Task: estimate the DFT-HSE06 result for CuZnBeAlTe4 (I-4).
Answer: calculated smallest direct band-gap energy Eg,dir 2.59 eV and calculated Eg^SOC 2.33 eV

Task: estimate the DFT-HSE06 result for Cu2Ta4O11 (C2/c).
Answer: calculated smallest direct band-gap energy Eg,dir 2.97 eV, calculated Eg^SOC 2.66 eV, crystal density 8.18 g/cm³ and formation energy ΔEcp relative to the most competing phases 22 meV per atom

Q: What does DFT-HSE06 give for KMgAs (P4/nmm)?
A: The calculated smallest direct band-gap energy Eg,dir is 2.06 eV.

Task: estimate the HSE06+D3 result for MoSeS (P63mc).
Answer: calculated smallest direct band-gap energy Eg,dir 2.15 eV, calculated Eg^SOC 1.09 eV, crystal density 6.49 g/cm³ and formation energy ΔEcp relative to the most competing phases 5 meV per atom
As measured, MoSeS (Janus 1H monolayer, P3m1) has an optical gap of 1.75 eV (monolayer, 77 K, photoluminescence).

Q: What does DFT-HSE06 give for Cs2TiP4O13 (P-1)?
A: The calculated smallest direct band-gap energy Eg,dir is 4.53 eV, the calculated Eg^SOC is 4.52 eV, the crystal density is 3.25 g/cm³ and the formation energy ΔEcp relative to the most competing phases is -3 meV per atom.

Task: estimate the r2SCAN+rVV10 result for K2ZnSe2 (Ibam).
Answer: calculated smallest direct band-gap energy Eg,dir 2.80 eV
In experiments on K2ZnSe2 (Ibam), the band gap is 3.4 eV (powder, diffuse reflectance).

Q: What does DFT-HSE06 give for TiSi2O6 (P43212)?
A: The calculated smallest direct band-gap energy Eg,dir is 6.24 eV.

Task: estimate the DFT-HSE06 result for aluminum monoselenide (P63/mmc).
Answer: calculated smallest direct band-gap energy Eg,dir 2.96 eV and calculated Eg^SOC 1.79 eV

Task: estimate the DFT-HSE06 result for lanthanum diselenide (P21/c).
Answer: calculated smallest direct band-gap energy Eg,dir 1.23 eV and calculated Eg^SOC 0.66 eV
When LaSe2 (P21/c) is measured, the band gap is 1.06 eV (film, optical transmission).

Task: estimate the DFT-HSE06 result for Hf2O3S (P21/c).
Answer: calculated smallest direct band-gap energy Eg,dir 3.11 eV

Task: estimate the DFT-HSE06 result for lithium strontium orthosilicate (I-42m).
Answer: calculated smallest direct band-gap energy Eg,dir 7.40 eV

Q: What does DFT-HSE06 give for AgCuGaAlS4 (I-4)?
A: The calculated smallest direct band-gap energy Eg,dir is 2.67 eV.

Task: estimate the HSEsol result for NbReO6 (R3m).
Answer: calculated smallest direct band-gap energy Eg,dir 2.84 eV, calculated Eg^SOC 2.71 eV, crystal density 5.62 g/cm³ and formation energy ΔEcp relative to the most competing phases 2 meV per atom

Q: What does DFT-HSE06 give for strontium scandate (Cmcm)?
A: The calculated smallest direct band-gap energy Eg,dir is 4.58 eV and the calculated Eg^SOC is 4.46 eV.

Q: What does DFT-HSE06 give for Rb2K4Mg3Si3Te6Se6 (P-421m)?
A: The calculated smallest direct band-gap energy Eg,dir is 2.24 eV and the calculated Eg^SOC is 2.08 eV.

Task: estimate the DFT-HSE06 result for Ca2LaGa3ZrSi2O14 (C2).
Answer: calculated smallest direct band-gap energy Eg,dir 5.98 eV, crystal density 4.52 g/cm³ and formation energy ΔEcp relative to the most competing phases 18 meV per atom

Q: What does DFT-HSE06 give for ordered GaSe0.5S0.5 (P321)?
A: The calculated smallest direct band-gap energy Eg,dir is 2.26 eV.

Task: estimate the r2SCAN+U result for TiRe2O6 (Pbcn).
Answer: calculated smallest direct band-gap energy Eg,dir 0.64 eV

Task: estimate the DFT-HSE06 result for BiMg2InO6 (R3).
Answer: calculated smallest direct band-gap energy Eg,dir 3.19 eV, crystal density 6.60 g/cm³ and formation energy ΔEcp relative to the most competing phases 26 meV per atom

Q: What does DFT-HSE06 give for Mg2CdTe3 (Cmc21)?
A: The calculated smallest direct band-gap energy Eg,dir is 2.64 eV and the calculated Eg^SOC is 2.37 eV.

Q: What does DFT-HSE06 give for Ag2CuAl2V3O12 (C2/c)?
A: The calculated smallest direct band-gap energy Eg,dir is 2.06 eV and the calculated Eg^SOC is 2.03 eV.

Task: estimate the HSE06+D3 result for CsAlTe2 (I4/mcm).
Answer: calculated smallest direct band-gap energy Eg,dir 3.02 eV and crystal density 5.01 g/cm³

Q: What does r2SCAN+rVV10 give for Ba4AgGa5Se12 (P-4)?
A: The calculated smallest direct band-gap energy Eg,dir is 2.22 eV.

Q: What does DFT-HSE06 give for ZnTiN2 (Pmc21)?
A: The calculated smallest direct band-gap energy Eg,dir is 2.77 eV.